With PBEsol+D3(BJ), we obtain for rock-salt lithium hydride (+1.6% strain along [111], no Poisson relaxation) a total (electronic + ionic) dielectric constant of 13.1. Measurements on unstrained LiH (Fm-3m) find a static permittivity of 12.9 (table mostly at 300 K).
With PBE, we obtain for zircon (ZrSiO4) (-3% [110] uniaxial strain) a total (electronic + ionic) dielectric constant of 13.4. As measured, unstrained ZrSiO4 (zircon, I41/amd) has a static permittivity of 12 (293 K).
Calculations on CsCl-type rubidium iodide with PBEsol yield a total (electronic + ionic) dielectric constant of 8.1. In the lab, RbI (NaCl structure, Fm-3m) shows a static permittivity of 5 (350 K).
Calculations on h-ScN (space group P63/mmc) with PBE (remark: doubtful) yield a total (electronic + ionic) dielectric constant of 34.8. When ScN (Fm-3m) is measured, the static permittivity is 29.5 (film, spectroscopic ellipsometry).
With PBEsol, we obtain for sphalerite zinc monoselenide (-2.25% (110) biaxial strain) (remark: doubtful) a total (electronic + ionic) dielectric constant of 10.0. Experiment gives unstrained ZnSe (F-43m) a static permittivity of 9.1 (unclamped).
Calculations on natroxalate (NaCO2) (+0.5% [010] uniaxial strain) with PBEsol yield a total (electronic + ionic) dielectric constant of 5.8.
With PBE, we obtain for orthorhombic zinc silicon nitride (-2% (010) biaxial strain) a total (electronic + ionic) dielectric constant of 9.7.
With PBEsol, we obtain for Li3Bi (space group P63/mmc) (+2.4% uniaxial strain along [11-20]) (remark: doubtful) a total (electronic + ionic) dielectric constant of 14.5.
Calculations on LaH2F (space group P6/mmm, no. 191) (+2% strain along [11-20], no Poisson relaxation) with PBEsol yield a total (electronic + ionic) dielectric constant of 13.6.
With PBE, we obtain for c-boron nitride (-0.8% (001) biaxial strain) a total (electronic + ionic) dielectric constant of 6.9. When unstrained BN (zincblende, F-43m) is measured, the static permittivity is 7.1.
Calculations on BaScGeH (space group P3m1, no. 156) (constrained to the BaAlGeH lattice) with PBEsol (remark: doubtful) yield a total (electronic + ionic) dielectric constant of 19.1.
With PBEsol, we obtain for BaAl2B2O7 (space group R32, no. 155) (+3% (0001) biaxial strain, out-of-plane dimension fixed) a total (electronic + ionic) dielectric constant of 7.4.
With PBE, we obtain for B2 caesium chloride (-1.5% (001) biaxial strain) a total (electronic + ionic) dielectric constant of 9.3. As measured, unstrained CsCl (Pm-3m) has a static permittivity of 7.2 (infrared reflectivity oscillator fit).
With PBEsol, we obtain for tetragonal germanium(IV) oxide (+2.4% (001) biaxial strain, out-of-plane dimension fixed) (remark: doubtful) a total (electronic + ionic) dielectric constant of 16.9. When unstrained GeO2 (P42/mnm) is measured, the static permittivity is 14.5 (single crystal, in the basal plane, infrared reflectance).
Calculations on PbHgS2 (space group R3m) with PBE+D3(BJ) (remark: doubtful) yield a total (electronic + ionic) dielectric constant of 83.1.
With PBEsol, we obtain for Ba2ZrSnO6 (space group P4/mmm, no. 123) (+1.5% [001] uniaxial strain) a total (electronic + ionic) dielectric constant of 36.7.
With PBEsol, we obtain for ordered Ga0.5Al0.5As (space group P-4m2, no. 115) (remark: doubtful) a total (electronic + ionic) dielectric constant of 13.8.
With PBEsol, we obtain for zinc tin trioxide (ZnSnO3) (space group R32, no. 155) (pressurized to 2.5 GPa) (remark: doubtful) a total (electronic + ionic) dielectric constant of 14.2.
With PBE, we obtain for B1 zinc monoxide a total (electronic + ionic) dielectric constant of 30.3. Experimentally, ZnO (P63mc) has a static permittivity of 8.5 (300 K).
With PBEsol, we obtain for thallium monochloride (TlCl) (space group Cmcm, no. 63) (+1% (100) biaxial strain, out-of-plane dimension fixed) a total (electronic + ionic) dielectric constant of 24.2. Measurements on unstrained TlCl (Pm-3m) find a static permittivity of 32.2 (293 K, at 1 to 100 kHz).
With PBE, we obtain for B1 baria (remark: doubtful) a total (electronic + ionic) dielectric constant of 114.5. When it is measured, the static permittivity is 34 (at 248 and 333 K, 600 MHz).
Calculations on K4CdP2 (space group R-3m, no. 166) (+1.6% strain along [11-20], no Poisson relaxation) with PBEsol (remark: doubtful) yield a total (electronic + ionic) dielectric constant of 8.7.
With PBE, we obtain for ordered ZnS0.5Se0.5 (space group P-4m2, no. 115) (+2.4% [001] uniaxial strain) a total (electronic + ionic) dielectric constant of 10.3.
With PBEsol, we obtain for Mg2STe (space group P3m1) (+2% biaxial strain in the (0001) plane) a total (electronic + ionic) dielectric constant of 8.6.
Calculations on ordered Mg0.5Zn0.5Te (space group P3m1, no. 156) with PBEsol (remark: doubtful) yield a total (electronic + ionic) dielectric constant of 9.7.
With PBE, we obtain for Mg3PbF8 (space group Pm-3m, no. 221) a total (electronic + ionic) dielectric constant of 29.9.
Calculations on TiSi2C3 (space group I-4m2, no. 119) (-1% (001) biaxial strain) with PBE (remark: doubtful) yield a total (electronic + ionic) dielectric constant of 16.3.
With PBE, we obtain for zirconium orthogermanate (ZrGeO4) (space group P21, no. 4) a total (electronic + ionic) dielectric constant of 22.1.
With PBE, we obtain for Li2Ca2Mg2O5 (space group P-3m1, no. 164) a total (electronic + ionic) dielectric constant of 13.0.
Calculations on Ge2ZrSnO6 (space group R3m, no. 160) (pressurized to 3 GPa) with PBEsol yield a total (electronic + ionic) dielectric constant of 15.5.
Calculations on Mg4AlNbO8 (space group I-4, no. 82) with PBE yield a total (electronic + ionic) dielectric constant of 8.2.
With PBE, we obtain for ordered PbHf0.5Ti0.5O3 (space group P4mm, no. 99) (+1.5% (100) biaxial strain, out-of-plane dimension fixed) a total (electronic + ionic) dielectric constant of 101.4.